Simulation summary

barium thiosilicate (Ba₂SiS₄) (Pnma), (001) slab, top layer Ba, then 2 S, BaS₂, Si, Si and BaS, from the bulk band edges
functional: r2SCAN+rVV10
ionization potential: 4.76 eV

Zn₄Ta₂O₉ (P-3c1), (10-10) slab, top layer Zn₂O₂, then O, from the bulk band edges
functional: HSE06 hybrid DFT
ionization potential: 7.32 eV

Mg₂ZnAs₂ (P3m1), (10-10) slab, top layer a half-occupied layer of Mg, then MgAs, from the bulk band edges
functional: r2SCAN meta-GGA
ionization potential: 3.50 eV

titanium(IV) carbonate (Ti(CO₃)₂) (P2₁/c), (001) slab, top layer a half-occupied layer of O, then Ti, from the bulk band edges
functional: HSE06 hybrid DFT
ionization potential: 9.91 eV

MnSnGeO₆ (P4₂nm), (110) slab, top layer 2 O, then O, from the bulk band edges
functional: r2SCAN+U
ionization potential: 7.29 eV

SiTe2 (I-42d), (001) surface, ending in half a plane of Te over Si, from the bulk band edges
functional: r2SCAN+rVV10
ionization potential: 5.82 eV

alpha-RuP4 (P21/c), (111) surface, ending in P over 2 P, P and 2 Ru, from the bulk band edges
functional: HSE06 hybrid DFT
ionization potential: 5.55 eV

CH₃CoNa₃O₇P₂ (P2₁/m), (110) slab, top layer H, then NaO (out of NaHO₂) and O, from the bulk band edges
functional: HSE06 hybrid DFT
ionization potential: 5.22 eV

HgCdS₂ (Pna2₁), (110) slab, top layer HgS, then CdS, from the bulk band edges
functional: r2SCAN+rVV10
ionization potential: 5.92 eV

FeSc2S4 (Fd-3m), (110) surface, ending in half a plane of ScS2 over FeScS2, from the bulk band edges
functional: r2SCAN meta-GGA
ionization potential: 5.11 eV

gamma-germanium nitride, (100) slab, top layer a half-occupied layer of Ge, then Ge₂N₄, from the bulk band edges
functional: r2SCAN meta-GGA
ionization potential: 6.47 eV

Na₃Al(HPO₄)(PO₄)(OH) (C2/m), (100) slab, top layer a half-occupied layer of Na, then 2 O, from the bulk band edges
functional: r2SCAN meta-GGA
ionization potential: 6.26 eV

Ba₂LaRuO₆ (C2/m), (11-1) slab, top layer O, then LaRuO₂, from the bulk band edges
functional: r2SCAN meta-GGA
ionization potential: 4.27 eV

mercury tungstate (HgWO₄) (C2/c), (001) slab, top layer a half-occupied layer of Hg, then 2 O, from the bulk band edges
functional: HSE06 hybrid DFT
ionization potential: 8.01 eV

lead zirconate (PbZrO₃) (Pbam), (001) slab, top layer Pb₂O₂, then O, from the bulk band edges
functional: HSE06 hybrid DFT
ionization potential: 5.52 eV

marcasite FeS2 (Pnnm), (100) surface, ending in S over Fe, from the bulk band edges
functional: r2SCAN meta-GGA
ionization potential: 5.88 eV

iron phosphate (FePO₄) (Cmcm), (111) slab, top layer a half-occupied layer of Fe, then O, from the bulk band edges
functional: r2SCAN+U
ionization potential: 8.69 eV

Sr₂YSbO₆ (P2₁/c), (10-1) slab, top layer O, then O and O, from the bulk band edges
functional: r2SCAN meta-GGA
ionization potential: 6.36 eV

Cu2In2SeS3 (C2), (110) surface, ending in Se over In, from the bulk band edges
functional: HSE06 hybrid DFT
ionization potential: 5.63 eV

Ca₃MgTe₄ (Cmmm), (010) slab, top layer Ca₂Te₂, then CaMgTe₂, from the bulk band edges
functional: r2SCAN+rVV10
ionization potential: 4.47 eV

thortveitite-type Ca2As2O7 (C2/m), (010) surface, ending in Ca over 2 O, from the bulk band edges
functional: r2SCAN meta-GGA
ionization potential: 6.25 eV

strontium titanate (SrTiO₃) (Imma), (101) slab, top layer Sr₂O₂, then O, from the bulk band edges
functional: HSE06 hybrid DFT
ionization potential: 4.45 eV
measured: SrTiO3 (cubic perovskite, Pm-3m): ionisation energy = 7.5 eV ((001) face, photoelectron spectroscopy)

Ba₆Y₂W₃O₁₈ (R-3m), (10-14) slab, top layer Ba, then O, from the bulk band edges
functional: HSE06 hybrid DFT
ionization potential: 5.39 eV

KVP₂S₇ (C2), (021) slab, top layer S, then S and P, from the bulk band edges
functional: r2SCAN meta-GGA
ionization potential: 5.44 eV

C40 CrSi2 (P6222), (10-11) surface, ending in Si over CrSi, from the bulk band edges
functional: HSE06 hybrid DFT
ionization potential: 4.81 eV

Ca3TeO6 (P21/c), (010) surface, ending in O over O and CaO, from the bulk band edges
functional: HSE06 hybrid DFT
ionization potential: 7.75 eV

KLi₃PbO₄ (P-1), (010) slab, top layer K, then O, from the bulk band edges
functional: r2SCAN meta-GGA
ionization potential: 4.51 eV

T-lanthanum cuprate (I4/mmm), (101) slab, top layer CuO, then O, from the bulk band edges
functional: HSE06 hybrid DFT
ionization potential: 5.08 eV

KGdS₂ (R-3m), (0001) slab, top layer a half-occupied layer of K, then S, from the bulk band edges
functional: HSE06 hybrid DFT
ionization potential: 2.54 eV

Zn₃BeS₄ (P-43m), (310) slab, top layer Zn (out of Zn₂S₂), then S, Zn₂S (out of Zn₂S₂), S, Be (out of ZnBe) and S, from the bulk band edges
functional: r2SCAN meta-GGA
ionization potential: 5.73 eV

lanthanum niobate (LaNbO₄) (I4₁/a), (112) slab, top layer O, then 2 O, from the bulk band edges
functional: r2SCAN meta-GGA
ionization potential: 7.36 eV

SrBON (P21/c), (011) surface, ending in SrN over SrO, from the bulk band edges
functional: HSE06 hybrid DFT
ionization potential: 4.38 eV